formula, space group, system, functional, remark, result, expt.
In₆SSe₅, -, "free-standing 2D crystal, +2% uniaxial strain along a shortest lattice vector, other dimensions held", r2SCAN, doubtful, hole mass (harmonic mean over directions) 7.198 m_e, -
W2Mo, P-3m1, -1.5% biaxial strain in the (0001) plane, PET-MAD-S 1.6 (machine-learned potential), -, "energy relative to the unstrained cell 8.812 meV/atom; mean in-plane stress, positive in tension -6.012 GPa", -
IK, -, "free-standing 2D crystal, on the lattice of TlI", LDA, -, ionization energy 5.97 eV, -
monoclinic HfLa₂O₆Sr, "P2₁/c, no. 14", -, PBEsol, -, computed smallest direct gap 4.561 eV, -
cubic O₃SrTi, "Pm3̄m, no. 221", -, PW91, -, computed band gap 1.82 eV, "band gap = 3.2 eV (powder, photoelectrochemical photocurrent spectrum)"
tetragonal CuSi₄Ti₂Zn, "P4̄m2, no. 115", +2.4% biaxial strain in the (110) plane, PBEsol, -, strain normal to the (110) plane -0.865 %, -
orthorhombic InLiO₄Sn, "Pmc2₁, no. 26", -, PBEsol, -, mean electron effective mass 0.24 m_e, -
hexagonal CaPd₅, "P6/mmm, no. 191", +0.8% biaxial strain in the (0001) plane, PBEsol, -, strain normal to the (0001) plane -0.580 %, -
HfZrSe4, C2/m, +6.75% shear strain between [010] and [001], vdW-DF-cx, -, energy relative to the unstrained cell 17.10 meV/atom; shear stress 3.267 GPa, -
trigonal Cd₃HgS₃Se, "P3m1, no. 156", -, HSE06, -, computed band gap 0.70 eV, -
monoclinic B₃N₂Sb, "C2/m, no. 12", -, LDA, -, formation energy -0.60 eV/atom, -
MgAl4ZrN6, Cm, -, PET-OMAD-S (machine-learned potential), -, shear modulus (Hill average) 84.93 GPa; Young's modulus (Hill average) 218.4 GPa; Poisson's ratio (Hill average) 0.286; longitudinal speed of sound in a polycrystal 8.750 km/s; transverse speed of sound in a polycrystal 4.790 km/s; elastic Debye temperature 704.6 K, -
tetragonal Ge₂IrNiPd₂, "P4̄m2, no. 115", -1.6% uniaxial strain along [001], LDA, -, density of states within about 0.2 eV of the Fermi level 0.396 states/eV per atom, -
tetragonal AgCu, "P4/mmm, no. 123", -, MS2, -, density of states within about 0.2 eV of the Fermi level 0.285 states/eV per atom; mean Fermi velocity 10.06 10⁵ m/s, -
triclinic MnO₁₀SrV₃, "P1̄, no. 2", -, r2SCAN, -, largest spin moment on one atom 2.620 μB, -
Se₂Ta, -, free-standing 2D crystal, PBEsol, without LO-TO splitting, highest zone-center phonon frequency 259 cm-1, -
Mo₂S₃Se, -, "free-standing 2D crystal, +1.2% uniaxial strain along a shortest lattice vector", Stillinger-Weber (force field), -, "energy relative to the unstrained cell 1.235 meV/atom; uniaxial stress, positive in tension 1.127 N/m", -
MgCd2PAs, P3m1, +3.6% uniaxial strain along [11-20], PBEsol, -, lowest optical phonon at the zone centre (negative if imaginary) 67.22 cm⁻¹, -
tetragonal CoNiSi₂, "P4/mmm, no. 123", -, GFN1-xTB (tight binding), -, volume 11.7 Å³/atom, -
trigonal MoNTi, "P3m1, no. 156", -, PBEsol, -, bulk modulus 246 GPa, -
triclinic As₂CsF₁₂Tl, "P1̄, no. 2", -, HSE06@PBE, -, computed smallest direct gap 6.526 eV, -
cubic BaO₃Ti, "Pm3̄m, no. 221", +1% biaxial strain in the (111) plane, MACE-MPA-0+D3(BJ) (machine-learned potential), -, volume 13.0 Å³/atom, unstrained BaO3Ti (Pm-3m): volume = 12.87 Å³/atom (diffraction)
trigonal AgCoF₆Sc, "P321, no. 150", -, PBE+U, -, largest spin moment on one atom 2.810 μB, -
orthorhombic FeMg₃O₈Si₂, "Pmc2₁, no. 26", +2.25% uniaxial strain along [010], SevenNet-0 (machine-learned potential), -, volume 11.0 Å³/atom, -